DFT results

Hf$_3$Se$_2$S$_4$ (space group C2/m) by HSE06 → theoretical minimum direct band gap 2.21 eV
ErCrO3 (space group Pnma) by r2SCAN+U (remark: 4f levels left out) → theoretical minimum direct band gap 3.07 eV; vs experiment: optical gap 3.28 eV (from a Tauc plot for a direct gap, at an unstated temperature, by diffuse reflectance, on a powder)